Simulation summary

CrSn2 (P6222)
functional: r2SCAN+rVV10
remark: not the ground state; doubtful: it includes the strain energy of another functional's geometry
formation energy: 0.26 eV/atom

GaIr$_{2}$Sr$_{2}$Si (P4mm, #99)
functional: DFT-r2SCAN
formation energy: -0.72 eV/atom

NbZrN$_{2}$ (Pmma, #51), at the lattice parameters of TaNbN$_{2}$
functional: MS-B86bl
calculated band gap: 0.00 eV

Al$_{2}$CdZn$_{3}$P$_{2}$N$_{8}$ (P1, #1)
functional: DFT-PBEsol
formation energy: -0.67 eV/atom

chalcopyrite InAgS$_{2}$, uniaxially strained by +1% along [100]
functional: SevenNet-0 (machine-learned potential)
lowest optical phonon at the zone centre (negative if imaginary): 32.77 cm⁻¹

GaLiCl$_{4}$ (I$\bar{4}$, #82)
functional: DFT-HSE06
density: 2.068 g/cm³
mean distance to the nearest neighbour: 2.222 Å
lattice constant c: 9.959 Å
mean distance from the Li site to its 4 nearest neighbours: 2.389 Å

delafossite InAgO$_{2}$ (R$\bar{3}$m, #166), uniaxially strained by -3% along [11$\bar{2}$0]
functional: DFT-r2SCAN
volume: 14.5 Å³/atom
measured: unstrained InAgO2 (R-3m): volume = 14.63 Å³/atom (diffraction)

Ti2WCu (P4/mmm)
functional: EAM (force field)
remark: doubtful: it relaxed to a cell whose proportions differ from the given one's by over 8%
elastic constant C44: 93.43 GPa
Poisson's ratio (Hill average): 0.319
longitudinal speed of sound in a polycrystal: 5.238 km/s
transverse speed of sound in a polycrystal: 2.703 km/s
elastic Debye temperature: 358.7 K

AlNi$_{2}$La$_{2}$Si (P4mm, #99)
functional: PET-OMat-S (machine-learned potential)
shear modulus (Hill average): 21.13 GPa
Young's modulus (Hill average): 56.29 GPa
elastic constant C11: 113.1 GPa
elastic constant C12: 24.47 GPa
elastic constant C13: 41.23 GPa
elastic constant C33: 69.51 GPa

1T-HfSe$_{2}$ (P$\bar{3}$m1, #164), at 1.5 GPa
functional: r2SCAN+D3(BJ)
lattice constant a: 3.717 Å
lattice constant c: 6.030 Å
density: 7.744 g/cm³
mean distance to the nearest neighbour: 2.652 Å
shortest distance from Hf to its first shell of neighbours: 2.652 Å
longest distance from Hf to its first shell of neighbours: 2.652 Å
measured: HfSe2 (P-3m1) at ambient pressure: a = 3.742, c = 6.16 Å, density = 7.46 g/cm³

TlYGeCl$_{6}$ (P312, #149)
functional: DFT-PBEsol
lowest optical phonon at the zone centre (negative if imaginary): 27.09 cm⁻¹
mean electronic relative permittivity: 3.681
long-wavelength refractive index (mean over directions): 1.919
birefringence (extraordinary less ordinary index): -0.104

AlInO2 (I4mm), +2% uniaxial strain along [110]
functional: DFT-r2SCAN
energy relative to the unstrained cell: 5.093 meV/atom
uniaxial stress, positive in tension: 5.394 GPa

Sc$_{2}$RbF$_{7}$ (Cmmm, #65)
functional: r2SCAN+D3(BJ)-ATM
calculated smallest direct gap: 6.546 eV

InAu$_{3}$Ba (I4mm, #107)
functional: DFT-r2SCAN
remark: without LO-TO splitting
highest zone-center phonon: 156 cm-1

rhombohedral perovskite GaLaO$_{3}$, +1.2% biaxial strain parallel to (0001)
functional: DFT-r2SCAN
remark: without LO-TO splitting
highest zone-center phonon: 694 cm-1

Sn$_{5}$GeC$_{4}$ (Imm2, #44)
functional: PET-MAD-S 1.6 (machine-learned potential)
formation energy: 0.76 eV/atom